At the DFT (LDA) level, GeScSbTe4 [No. 160] shows a volume of 28.5 Å³ per atom.
According to DFT (LDA), Mg3Cu2O4Cl2 [No. 139] (at 12 GPa) has a volume of 10.9 Å³ per atom.
At the PET-OMAD-S+D3(BJ) (machine-learned potential) level, SnGeN2 [No. 46] (-0.5% biaxial strain in the (001) plane) shows a volume of 13.4 Å³ per atom.
According to DFT (LDA), Y2O3 [No. 167] has a volume of 13.8 Å³ per atom. In experiments on Y2O3 (Ia-3), the volume is 14.90 Å³/atom (295 K, diffraction).
At the DFT (LDA) level, TiMo3N4 [P-3m1] shows a volume of 9.6 Å³ per atom.
According to revTPSS, InAlSb2 [No. 115] (-1% biaxial strain in the (110) plane) has a volume of 31.8 Å³ per atom.
According to DFT (r2SCAN), TlAlF4 [I4/mcm] has a volume of 13.7 Å³ per atom. As measured, TlAlF4 (I4/mcm) has a volume of 14.11 Å³/atom (diffraction).
According to PET-MAD-S 1.6+D3(BJ) (machine-learned potential), Ca2H2ClBr [No. 99] (-1% biaxial strain in the (001) plane) has a volume of 17.8 Å³ per atom.
At the DFT (r2SCAN) level, Fe4Co3Mn [No. 65] shows a volume of 11.7 Å³ per atom.
According to DFT (r2SCAN), Mg2CdZnO4 [No. 6] has a volume of 12.9 Å³ per atom.
According to DFT (PBEsol), HgMgSe2 [No. 156] (P3m1 order with 38% unlike pairs) has a volume of 27.6 Å³ per atom.
According to DFT (PBE), FeCoNiPb [No. 216] has a volume of 14.3 Å³ per atom.
At the DFT (r2SCAN) level, hcp Al [P63/mmc] shows a volume of 16.0 Å³ per atom. In the lab, Al (Fm-3m) shows a volume of 16.60 Å³/atom (diffraction).
According to DFT (r2SCAN), CoMn [No. 221] has a volume of 11.5 Å³ per atom.
According to DFT (PBE), PtCrO2 [C2/m] has a volume of 11.3 Å³ per atom.
At the DFT (r2SCAN) level, Ru3Cu2NiAl6 [No. 65] shows a volume of 12.9 Å³ per atom.
According to EAM (force field), PtCuAl4 [No. 65] (at 6 GPa) has a volume of 16.1 Å³ per atom.
According to MACE-MPA-0 (machine-learned potential), epsilon-TaN [No. 189] has a volume of 11.2 Å³ per atom. In the lab, it shows a volume of 11.34 Å³/atom (diffraction).
According to SevenNet-l3i5+D3(BJ) (machine-learned potential), Ba2ZrSnO6 [No. 123] has a volume of 14.8 Å³ per atom.
According to PET-OMAD-S (machine-learned potential), PdNi3Sn2Si2 [No. 6] (-1% biaxial strain in the (001) plane) has a volume of 14.9 Å³ per atom.
According to DFT (PBE), Sr2LaNbO6 [No. 123] has a volume of 16.4 Å³ per atom.
According to DFT (r2SCAN), BaPbZrHfO6 [No. 99] (at 5 GPa) has a volume of 14.1 Å³ per atom.
According to GFN1-xTB (tight binding), AlB6As7 [No. 42] has a volume of 17.8 Å³ per atom.
At the GFN1-xTB (tight binding) level, Ga3AlP3Sb [No. 25] shows a volume of 23.6 Å³ per atom.
According to DFT (PBE), Mg15La6Mn8C [Fm-3m] has a volume of 23.1 Å³ per atom.
At the DFT (LDA) level, Ni2SbTe2 [No. 194] shows a volume of 20.0 Å³ per atom. In experiments on it, the volume is 20.75 Å³/atom (diffraction).
According to SCAN, Ti2SiGe [No. 51] (+2% biaxial strain in the (010) plane) has a volume of 17.4 Å³ per atom.
At the GFN1-xTB (tight binding) level, SnSiGe2 [R3m] shows a volume of 25.3 Å³ per atom.
According to DFT (PBE), CrFeCN [No. 156] (-1.6% biaxial strain in the (0001) plane) has a volume of 9.6 Å³ per atom.
According to GFN1-xTB (tight binding), InGaP2 [No. 156] has a volume of 24.1 Å³ per atom.
At the PBE+D3 level, CdZnTe2 [Pmn21] (+2% biaxial strain in the (001) plane) shows a volume of 31.9 Å³ per atom.
At the MACE-MPA-0 (machine-learned potential) level, RhCo [No. 166] (at 1.5 GPa) shows a volume of 12.9 Å³ per atom.